Calculated properties

Formula & Space group & System & Functional & Remark & Result & experiment \\
\hline
low kalsilite (KAlSiO$_{4}$) & - & - & DFT-HSE06 & - & calculated E$_{g}$^dir 6.447 eV & - \\
Ba$_{3}$O$_{2}$S & I4/mmm & - & PW91 & doubtful & m$_{h}$* (harmonic average over directions) 1.191 m_0 & - \\
CaTi2O5 & Pmmn & - & PBE+rVV10L & doubtful & m$_{h}$* (harmonic average over directions) 1.878 m_0 & - \\
Sn$_{4}$GeC$_{3}$ & P$\bar{4}$3m & - & DFT-PBEsol & - & crystallographic density D$_{x}$ 6.476 g/cm^3; mean nearest-neighbour distance 2.275 Å; lattice parameter along the a axis 5.309 Å; average Sn-site bond length (4 nearest neighbors) 2.303 Å & - \\
GeSiN$_{2}$O & P2$_{1}$ & +3% biaxial strain in the (100) plane, other dimensions held & GLLB-SC & - & m$_{h}$* (harmonic average over directions) 5.537 m_0 & - \\
ordered Ge$_{0.25}$Si$_{0.75}$ & P$\bar{4}$m2 & - & DFT-PBEsol & - & lowest zone-centre optic mode frequency (negative when imaginary) 116.9 1/cm & - \\
hexagonal RhB & - & - & DFT-PBEsol & - & electronic density of states near the Fermi level (within about 0.2 eV) 0.127 states/eV per atom & - \\
SnTiS$_{2}$Se$_{2}$ & P3m1 & -0.5% biaxial strain in the (0001) plane & rVV10 & - & total energy per atom referenced to zero strain 0.492 meV/atom; mean biaxial stress (tension positive) -0.675 GPa & - \\
AuGaSTe & R3m & - & LAK & - & calculated VBM–CBM gap 0.0 eV & - \\
NbTa2ReS8 & P3m1 & - & PBE+D3(BJ) & - & electronic density of states near the Fermi level (within about 0.4 eV) 0.619 states/eV per atom & - \\
NbSSe & P6$_{3}$mc & - & optB88-vdW & - & V/N 22 Å³ per atom & - \\
ordered Na$_{0.5}$Li$_{0.5}$AgTe & P$\bar{3}$m1 & - & DFT-PBE & - & electron effective mass m* 0.08 m_0 & - \\
ordered BiTe$_{0.5}$Se$_{0.5}$ & P3m1 & - & DFT-HSE06 & doubtful: the step to a band edge, which was taken from another method's bands, may not hold here & calculated VBM–CBM gap 0.2 eV & - \\
TiNbMoSi$_{6}$ & P2 & +2.25% biaxial strain in the (001) plane & DFT-r2SCAN & - & lattice parameter along the a axis 4.814 Å; cell length b 6.652 Å; lattice constant c 4.715 Å; crystallographic density D$_{x}$ 5.174 g/cm^3; mean nearest-neighbour distance 2.580 Å; shortest Ti nearest-neighbour distance 2.608 Å & - \\
cubic HfO$_{2}$ & - & - & PET-OMAD-S (machine-learned potential) & - & V/N 11 Å³ per atom & volume = 11.15 Å³/atom (diffraction) \\
AgCrSe$_{2}$ & R3m & spins alternating (0001) planes & DFT (LDA) & doubtful: it includes the strain energy of another functional's geometry & E − E(FM start) -2.50 meV per Cr atom & - \\
Sb2AlAs3 & I-4m2 & - & LAK & - & V/N 30 Å³ per atom & - \\
Y6MoO12 & R-3 & - & DFT-r2SCAN & doubtful & electron effective mass m* 4.06 m_0 & - \\
W3MoO12 & Amm2 & - & LAK & doubtful: it includes the strain energy of another functional's geometry & formation energy per atom -2.3 eV/atom & - \\
SnGeSiS6 & Cc & at 1 GPa & DFT-PBE & - & lattice parameter along the a axis 12.87 Å; cell length b 12.90 Å; lattice constant c 5.912 Å; crystallographic density D$_{x}$ 3.098 g/cm^3; mean nearest-neighbour distance 2.209 Å; shortest Si nearest-neighbour distance 2.130 Å & - \\
CsBaBr$_{3}$ & Pnma & - & DFT (LDA) & doubtful: it includes the strain energy of another functional's geometry & formation energy per atom -2.3 eV/atom & - \\
Mg$_{3}$B$_{2}$S$_{6}$ & Pnnm & - & MACE-MPA-0 (machine-learned potential) & - & VRH shear modulus G 26.85 GPa; Young's modulus E in the Hill approximation 70.01 GPa; Hill-averaged Poisson ratio 0.304; polycrystalline longitudinal elastic wave velocity v$_{l}$ 6.355 km s⁻¹; v$_{t}$ (polycrystal) 3.375 km s⁻¹; Debye temperature Θ$_{D}$ from the average sound velocity 425.6 K & - \\
AlB7As8 & P-6m2 & - & PBE+D3(BJ) & - & crystallographic density D$_{x}$ 3.974 g/cm^3; mean nearest-neighbour distance 1.984 Å; lattice parameter along the a axis 6.944 Å; lattice constant c 7.026 Å; d$_{avg}$ (As site to first-shell neighbours) 1.980 Å & - \\
ZrPtS4 & C2/m & +1.6% uniaxial strain along [001] & PBE0@PBE & - & calculated E$_{g}$^dir 2.225 eV & - \\
ordered Mg$_{0.5}$Zn$_{0.5}$S$_{0.75}$Se$_{0.25}$ & P1 & P1 order with 50% unlike pairs & DFT-PBE & doubtful: it relaxed to a cell whose proportions differ from the given one's by over 8% & energy relative to the Cm ordering with 58% unlike pairs 13.70 meV/atom & - \\
InCuAl$_{2}$O$_{4}$ & P$\bar{6}$m2 & - & WC & doubtful: it includes the strain energy of another functional's geometry & formation energy per atom -2.2 eV/atom & - \\
BiSeBr & Pnma & - & DFT-r2SCAN & - & electron effective mass m* 0.30 m_0 & - \\
W2S3Se & Imm2 & - & rev-vdW-DF2 & - & V/N 19 Å³ per atom & - \\
Ge$_{2}$SiN$_{4}$ & Cc & -3% uniaxial strain along [010] & DFT-r2SCAN & doubtful & m$_{h}$* (harmonic average over directions) 1.326 m_0 & - \\
SrCu$_{2}$Ge$_{2}$ & I4/mmm & on the lattice of LaCu2Ge2 & WC & - & electronic density of states near the Fermi level (within about 0.2 eV) 0.310 states/eV per atom & - \\
Cr3Pb & Pm-3n & - & DFT-r2SCAN & doubtful & V/N 14 Å³ per atom & - \\
ordered Sn$_{0.75}$Ge$_{0.25}$O$_{2}$ & Cmmm & - & DFT-r2SCAN & - & bulk elastic modulus 226 GPa & - \\